First-principles data

fluorite-type PbO$_{2}$ by rSCAN => average volume per atom 13 Å3/atom; vs experiment: PbO2 (P42/mnm): volume = 13.88 Å³/atom (diffraction)
Ni$_{3}$Si (space group #221), +1% biaxial strain in the (110) plane by DFT-LDA => average volume per atom 10 Å3/atom
MgMo5Se8 (space group F-43m) by B1WC => average volume per atom 21 Å3/atom
As2S3 (space group P21/m) by SOGGA => average volume per atom 21 Å3/atom; vs experiment: As2S3 (P21/c): volume = 23.38 Å³/atom (diffraction)
Sc3GeN (space group Pm-3m), at 12 GPa by DFT (PBEsol) => average volume per atom 15 Å3/atom
Ni$_{2}$Nb$_{5}$ (space group #139), at 8 GPa by r2SCAN+rVV10 => average volume per atom 15 Å3/atom
In$_{3}$ZnSr (space group #107) by DFT (PBEsol) => average volume per atom 25 Å3/atom
CH$_{5}$NO$_{2}$ (space group #7) by HSE06+D3 (remark: doubtful: two programs disagree under rVV10) => average volume per atom 9 Å3/atom
Ni6Ag2Sn4BiSb (space group P1) by DFT (r2SCAN) => average volume per atom 18 Å3/atom
SrB$_{2}$PtO$_{6}$ (space group #148), -1.2% biaxial strain in the (0001) plane by DFT-LDA => average volume per atom 11 Å3/atom
Hf$_{4}$N$_{5}$ (space group #12) by DFT (PBEsol) => average volume per atom 13 Å3/atom
TbCuAs2 (space group P4/nmm), +1.5% biaxial strain in the (001) plane by DFT (PBEsol) => average volume per atom 18 Å3/atom; vs experiment: unstrained TbCuAs2 (P4/nmm): volume = 18.83 Å³/atom (293 K, diffraction)
ZrSiSe$_{4}$ (space group #88) by hybrid DFT (HSE06) => average volume per atom 22 Å3/atom
VSe (space group #194), +2.4% uniaxial strain along [1-100] by DFT (r2SCAN) (remark: not the ground state) => average volume per atom 19 Å3/atom; vs experiment: unstrained VSe (P63/mmc): volume = 16.59 Å³/atom (diffraction)
C$_{14}$H$_{10}$Br$_{2}$ (space group #14) by HSE06+D3 => average volume per atom 12 Å3/atom; vs experiment: volume = 11.83 Å³/atom (293 K, diffraction)
Hg$_{2}$MgS$_{2}$Se (space group #36) by hybrid DFT (HSE06) => average volume per atom 26 Å3/atom
HgPb$_{3}$Te$_{4}$ (space group #123), at 8 GPa by DFT (r2SCAN) => average volume per atom 29 Å3/atom
GaCoVRu (space group #216) by r2SCAN+rVV10 => average volume per atom 13 Å3/atom
TaMg$_{2}$N$_{3}$ (space group #15), -0.75% uniaxial strain along [010] by DFT (PBEsol) => average volume per atom 12 Å3/atom
L12 Pd$_{3}$Fe (space group #221), spins alternating (110) planes by DFT (PBEsol) => average volume per atom 14 Å3/atom
HfAl$_{2}$BaO$_{6}$ (space group #148) by hybrid DFT (HSE06) => average volume per atom 14 Å3/atom
Ag$_{3}$Ru$_{4}$W (space group #139) by PET-OMat-S (machine-learned potential) => average volume per atom 15 Å3/atom
CAl$_{4}$Cl$_{6}$O (space group #160), at 1 GPa by rVV10 => average volume per atom 25 Å3/atom
Lu2Cu2SrPbSe6 (space group Amm2) by MACE-MPA-0 (machine-learned potential) => average volume per atom 24 Å3/atom